compound; symmetry; case; functional; remark; result; experiment
Ta2Nb3N5; Amm2; (010) surface, 7.4 Å film; WC; -; density of states within about 0.2 eV of the Fermi energy 0.551 states/eV per atom; -
2H-BaMnO3; P63/mmc; (11-20) facet, t_film = 8.6 Å; PBEsol; not the ground state; largest atomic spin magnetic moment 2.603 μB; -
hexagonal tantalum germanide (TaGe2); P6222; -; r2SCAN; doubtful: it includes the strain energy of another functional's geometry; formation energy per atom -0.2 eV atom⁻¹; -
AgP2SbSe6; C2; sheet, 2 layers; MACE-MPA-0+D3(BJ) (machine-learned potential); -; energy of cleavage 0.3 J/m²; -
rhombohedral Al2CS; R3m; -; PBEsol; without LO-TO splitting; ω_max(Γ) 731 1/cm; -
rhombohedral Bi2Te2Se; R-3m; freestanding sheet, 1-layer slab; PBE+D3(BJ); -; calculated bandgap 0.9 eV; bulk Bi2Te2Se (kawazulite, rhombohedral tetradymite-type, R-3m): band gap = 0.3 eV (single crystal, 295 K, infrared reflectance with Kramers-Kronig analysis)
Fe3CoNi3; Imm2; (100) surface, 3.7 Å film; PBEsol; -; surface energy σ 2.7 J/m²; -
trigonal Ge3Si; P3m1; neutral Li interstitial, Ge-rich case, periodic cell with 36 atoms; r2SCAN; -; formation energy 0.2 eV; -
FeCoPtPdNi8; Pm; -; revPBE; -; "density of states within about 0.4 eV of the Fermi energy 1.224 states/eV per atom; spin polarization P close to the Fermi level -65.67 %; largest atomic spin magnetic moment 3.033 μB"; -
Ga2O3; -; (100) film, about 12 Å thick; PBE; -; "lattice constant a 3.088 Å; cell length b 5.883 Å; ⟨dNN⟩ 1.887 Å; thickness excluding van der Waals radii 10.17 Å"; -
trigonal Nb-Mo-Al compound NbMoAl10; P312; Fe-on-Al substitution (site 4 of 5), substitution level 1/30; PBE; -; "lattice constant a 4.956 Å; length of lattice vector c 8.906 Å; ⟨dNN⟩ (dopant site, 12-fold coordination) 2.792 Å; relative change in mean atomic volume -0.732 %"; -
rhombohedral magnesium nickel sulfide (MgNi4S8); R-3m; Sn-on-Ni substitution (site 2 of 2), substitution level 1/8; PBE; -; "lattice constant a 6.886 Å; length of lattice vector c 18.28 Å; ⟨dNN⟩ (dopant site, 6-fold coordination) 2.537 Å; relative change in mean atomic volume 5.910 %"; -